DFT results

CuFeSSe (space group No. 24) by DFT (r2SCAN) -> energy of formation -0.45 eV per atom
Au2KZn3 (space group No. 191) by DFT (r2SCAN) -> shear modulus 22 GPa, Young's modulus 58 GPa
CuRb2Se4Ta (space group No. 70) by DFT-PBE -> density 4.64 g/cm³, energy above competing phases 8 meV/atom, cohesive energy 3.93 eV/atom
gamma-GeSe4Sr2 by HSEsol -> volume 28.3 Å³ per atom [experimental value: volume 28.70 Å³/atom (diffraction)]
B2BeS4 (space group No. 82) by HSEsol -> energy of formation -0.70 eV per atom
La2O5Pd2 (space group No. 84) by r²SCANh -> energy of formation -2.43 eV per atom
GeYZn (space group No. 189) by DFT-PBE -> energy of formation -0.59 eV per atom
MgMoNa2O5 (space group No. 129) by DFT (r2SCAN) -> energy of formation -2.28 eV per atom
Zr2AgIn (space group I4/mmm) by optB86b-vdW -> energy of formation -0.22 eV per atom
ReO3-type F3Fe (space group No. 221) by DFT (r2SCAN) -> density 3.30 g/cm³, energy above competing phases 7 meV/atom, cohesive energy 4.44 eV/atom [experimental value: F3Fe (R-3c): density 3.52 g/cm³ (293 K), cohesive energy 4.25 eV per atom (heats of formation)]
Co2CrH2MnO8 (space group No. 1) by DFT (r2SCAN) -> volume 7.8 Å³ per atom
Ti2AgSi (space group P4/mmm) by DFT (r2SCAN) -> density 6.23 g/cm³, energy above competing phases 266 meV/atom, cohesive energy 4.50 eV/atom, states at Fermi level 0.82 per eV per atom